Crystal & Symmetry & System & expt. & Functional & Remark & Atomic volume [Å^3/atom] \\
\hline
SiGe3 & P-4m2 & - & - & PET-OMat-S (machine-learned potential) & - & 22.9 \\
AlGa2YN4 & C2/m & - & - & r2SCAN & - & 10.9 \\
VTe2 & Pnnm & - & VTe2 (C2/m): volume = 24.47 Å³/atom (diffraction) & PET-OMat-S (machine-learned potential) & not the ground state & 25.1 \\
Hg2Cd3S3Se2 & Imm2 & - & - & HSE06 & - & 27.1 \\
RbKCdO2 & I4mm & - & - & revTPSS & - & 23.6 \\
Au5Ag5Pt2 & Pmmm & ε_[010] = +1%, uniaxial & - & r2SCAN & - & 17.0 \\
HfZrGa2 & I41md & - & - & PBEsol & - & 18.4 \\
Al4Ir5W & P4/mmm & - & - & PET-OMat-S (machine-learned potential) & - & 14.0 \\
Fe8Ta3Mg & R3m & - & - & r2SCAN & - & 13.4 \\
B2 VRu & Pm-3m & - & volume = 13.50 Å³/atom (diffraction) & vdW-DF-cx & - & 13.3 \\
orthorhombic MgSiN2 & - & - & - & PET-OMat-S (machine-learned potential) & - & 10.9 \\
FeMn2Ba3O9 & P3m1 & - & - & r2SCAN & - & 12.2 \\